According to LDA, RbKPdBr₄ (space group Pmmm) has a volume of 31.6 Å³/atom.
At the PBEsol level, CoPd₅ (space group P6̄2m) (biaxially strained by +1.5% in the (101̄0) plane) shows a volume of 14.3 Å³/atom.
According to PBEsol, PbCdSnTe₃ (space group P3m1) has a volume of 30.4 Å³/atom.
According to PBEsol, SrMgZnGa₂ (space group I4̄m2) has a volume of 21.4 Å³/atom.
At the AM05 level, Zr₂FeRh (space group P4/mmm) shows a volume of 16.3 Å³/atom.
According to LDA, Na₂PbGeCl₆ (space group R3) has a volume of 24.8 Å³/atom.
According to HISS, FeRh₃Al₂ (space group P4/mmm) has a volume of 13.2 Å³/atom.
According to SevenNet-0+D3(BJ) (machine-learned potential), LaTeCl (space group Pmmn) has a volume of 35.0 Å³/atom.
At the BEEF-vdW level, MgAl₂B₆ (space group R3̄m) shows a volume of 8.7 Å³/atom.
At the PBEsol level, Ga3P2Sb (space group I-4m2) shows a volume of 22.7 Å³/atom.
According to PBEsol, Nb₂Co (space group I4/mcm) (biaxially strained by +3% in the (110) plane) has a volume of 15.4 Å³/atom.
According to OFR2, Sr2Au (space group Fm-3m) has a volume of 36.0 Å³/atom.
According to r2SCAN, hafnon (HfSiO₄) (biaxially strained by +1% in the (100) plane) has a volume of 10.9 Å³/atom. As measured, unstrained HfSiO4 (I41/amd) has a volume of 10.73 Å³/atom (diffraction).
According to HSE06, TaNbWMo (space group I4/mmm) (biaxially strained by -0.5% in the (001) plane) has a volume of 16.5 Å³/atom.
According to SevenNet-0 (machine-learned potential), RbYIn₂Cl₆ (space group R3) has a volume of 34.9 Å³/atom.
At the HSE06 level, ZrNbN₂ (space group P4/mmm) shows a volume of 11.2 Å³/atom.